MnPtF₆ [R3̄]
functional: DFT-PBEsol
average volume per atom: 13.8 Å^3/atom
expt.: volume = 13.30 Å³/atom (diffraction)

Al₄NAs₃ [Amm2]
functional: SevenNet-l3i5 (machine-learned potential)
average volume per atom: 19.5 Å^3/atom

AuAgIn₃Sn [Pmm2]
functional: PET-MAD-S 1.6 (machine-learned potential)
average volume per atom: 24.3 Å^3/atom

CdHgSTe [R3m]
functional: hybrid DFT (HSE06)
average volume per atom: 30.3 Å^3/atom